{"compound": "Kr", "space_group": "Fm-3m", "method": "r2SCAN+D3(BJ)", "volume [Å³/atom]": 46}
{"compound": "RuYCa2O6", "space_group": "C2/m, #12", "system": "at the lattice parameters of Ca2ScRuO6", "method": "DFT-HSE06", "magnetic moment [μB/atom]": 0.3}
{"compound": "SbInF6", "space_group": "R-3, #148", "system": "-0.75% (0001) biaxial strain", "method": "DFT-r2SCAN", "lattice constant a [Å]": 5.350, "lattice constant c [Å]": 15.32, "density [g/cm³]": 4.600, "mean distance to the nearest neighbour [Å]": 2.103, "shortest distance from F to its first shell of neighbours [Å]": 2.090, "longest distance from F to its first shell of neighbours [Å]": 2.190}
{"compound": "Al2Cu3RhNb2", "space_group": "P3m1, #156", "method": "DFT-HSE06", "calculated band gap [eV]": 0.0}
{"compound": "MoCuSe4", "space_group": "P-1, #2", "method": "PBEsol+DMFT", "largest lasting moment of a d shell in the paramagnet [μB]": 0.202, "largest instantaneous moment of a d shell [μB]": 1.804, "mass enhancement of the quasiparticles": 1.099}
{"compound": "B2 SrO", "system": "5 GPa", "experiment": "SrO (Fm-3m) at ambient pressure: volume = 14.99 Å³/atom (diffraction)", "method": "DFT-PBEsol", "volume [Å³/atom]": 14}
{"compound": "NbS", "space_group": "P-6m2", "system": "+2% biaxial strain in the (10-10) plane, other dimensions held", "method": "HSEsol", "calculated band gap [eV]": 0.0}
{"compound": "SiSe2", "space_group": "Ibam, #72", "system": "2 GPa", "method": "HSE06+D3", "change in volume [%]": -14.27}
{"compound": "Re2U", "space_group": "Fd-3m, #227", "method": "PET-OMat-S (machine-learned potential)", "lowest optical phonon at the zone centre (negative if imaginary) [cm⁻¹]": 25.83}
{"compound": "Al7PSb6", "space_group": "I-4m2, #119", "system": "under uniaxial strain of +0.5% in the [100] direction", "method": "N12", "volume [Å³/atom]": 27}
{"compound": "ordered Mg0.5Zn0.5Te", "space_group": "Pm, #6", "method": "DFT-r2SCAN", "density [g/cm³]": 4.601, "mean distance to the nearest neighbour [Å]": 2.684, "lattice constant a [Å]": 7.290, "lattice constant b [Å]": 8.877, "lattice constant c [Å]": 7.693, "β of the conventional cell [°]": 90.01}
{"compound": "AlGa2BN4", "space_group": "P-6m2, #187", "method": "SevenNet-0 (machine-learned potential)", "remark": "doubtful: it relaxed to a cell whose proportions differ from the given one's by over 8%", "volume [Å³/atom]": 10}
{"compound": "ordered HgSe0.25S0.75", "space_group": "Cmmm, #65", "method": "SevenNet-0 (machine-learned potential)", "formation energy [eV/atom]": 0.0}
{"compound": "Sc4Se4TeS", "space_group": "C2/m, #12", "method": "r2SCAN+rVV10", "formation energy [eV/atom]": -1.8}
{"compound": "HfN", "space_group": "P63/mmc, #194", "method": "LAK", "remark": "doubtful: the k-mesh, or the interpolation on it, may be too coarse", "density of states within about 0.2 eV of the Fermi level [states/eV per atom]": 0.244, "mean Fermi velocity [10⁵ m/s]": 5.462}
{"compound": "InCuBa2O3S", "space_group": "P4/nmm, #129", "method": "optB88-vdW", "volume [Å³/atom]": 18}